We ran AM05 on ZrCd3 (Pm-3m) and found that its volume is 20.3 Å³ per atom. Experiment gives ZrCd3 (P4/mmm) a volume of 20.99 Å³/atom (diffraction).
We ran DFT-PBEsol on WZ InP (+4.5% [0001] uniaxial strain, lateral dimensions fixed) (remark: doubtful: the gap is so narrow that the bands may be inverted) and found that its hole mass (harmonic mean over directions) is 0.076 m_e. In the lab, InP (P63mc) shows a hole mass of 0.25 m_e (nanostructure, in the basal plane, magneto-photoluminescence up to 29 T).